First-principles data

Heusler YAu2In in Fm-3m
functional: r2SCAN meta-GGA
E_form: -0.78 eV atom⁻¹

Sr2Zn3Ge in Pmm2
functional: r2SCAN meta-GGA
E_form: -0.42 eV atom⁻¹

NaGaTe2 in I4/mcm
functional: HSE06 hybrid DFT
E_form: -0.70 eV atom⁻¹

Ti2VW in Fm-3m
functional: r2SCAN meta-GGA
E_form: 0.03 eV atom⁻¹

Zn2AuF5 in C2/c
functional: r2SCAN0
E_form: -2.13 eV atom⁻¹

Ba3Au2Sn3 in Cmcm
functional: DFT (PBEsol)
E_form: -0.70 eV atom⁻¹

Ca6HfO8 in Fm-3m
functional: r2SCAN meta-GGA
E_form: -3.35 eV atom⁻¹

Zr3WN6 in I2_13
functional: r2SCAN meta-GGA
E_form: -1.39 eV atom⁻¹

beta-Li3PO4 in Pmn21
functional: r2SCAN meta-GGA
E_form: -2.59 eV atom⁻¹
experimental value: formation enthalpy = -2096 kJ/mol (powder, 298.15 K, evaluated thermochemical data)

Sr4As2O in I4/mmm
functional: DFT (PBEsol)
E_form: -1.65 eV atom⁻¹

TbNi6Ge4 in R-3m
functional: r2SCAN meta-GGA
E_form: -0.34 eV atom⁻¹

ZrRu3C in Pm-3m
functional: r2SCAN meta-GGA
E_form: -0.37 eV atom⁻¹

Fe2Al4O9 in P-3c1
functional: r2SCAN meta-GGA
E_form: -2.71 eV atom⁻¹

ThMg4Rh2 in P4_2/mnm
functional: r2SCAN meta-GGA
E_form: -0.51 eV atom⁻¹

γ-FeO(OH) in Cmc21
functional: r2SCAN+U
E_form: -1.46 eV atom⁻¹
experimental value: formation enthalpy = -549.6 kJ/mol (at 298 K, by acid-solution calorimetry)

Pt2AgCd4 in R-3m
functional: r2SCAN meta-GGA
E_form: -0.29 eV atom⁻¹

MgGaF5 in C2/c
functional: r2SCAN meta-GGA
E_form: -3.24 eV atom⁻¹

Ta3AlB8 in P6/mmm
functional: r2SCAN meta-GGA
E_form: -0.53 eV atom⁻¹

Ti4ZnBi2 in I4/mcm
functional: r2SCAN meta-GGA
E_form: -0.27 eV atom⁻¹

Zn3WN4 in Pmn2_1
functional: HSE06+D3
E_form: -0.29 eV atom⁻¹

tetragonal β-Bi2O3
functional: r2SCAN meta-GGA
E_form: -1.27 eV atom⁻¹
experimental value: Bi2O3 (P21/c): formation enthalpy = -570.7 kJ/mol (298 K, Kubaschewski thermochemical tables)

CuAu2SbTe4 in I-42m
functional: r2SCAN+rVV10
E_form: 0.02 eV atom⁻¹

Ti2Si in I4/mcm
functional: r2SCAN meta-GGA
E_form: -0.71 eV atom⁻¹

YPt2Al2 in P4/nmm
functional: r2SCAN meta-GGA
E_form: -1.22 eV atom⁻¹

CsLaO2 in P6_3/mmc
functional: r2SCANh
E_form: -2.81 eV atom⁻¹

Ba2SrUO6 in R-3
functional: r2SCAN meta-GGA
E_form: -3.34 eV atom⁻¹
experimental value: Ba2SrUO6 (perovskite type): formation enthalpy = -3257.3 kJ/mol (298.15 K, solution calorimetry)

HfZnAl in Imma
functional: DFT (PBEsol)
E_form: -0.39 eV atom⁻¹

NaInTe2 in I4/mcm
functional: r2SCAN+rVV10
E_form: -0.73 eV atom⁻¹

ScV5Ge5 in C2/m
functional: r2SCAN meta-GGA
E_form: -0.48 eV atom⁻¹

Zr3NbC4 in Cmmm
functional: r2SCAN meta-GGA
E_form: -0.93 eV atom⁻¹

columbite-type SnO2
functional: r2SCANh
E_form: -1.85 eV atom⁻¹
experimental value: SnO2 (tetragonal, P42/mnm): formation enthalpy = -580.7 kJ/mol (298 K)

TlSn2Te3 in Immm
functional: r2SCAN+rVV10
E_form: -0.28 eV atom⁻¹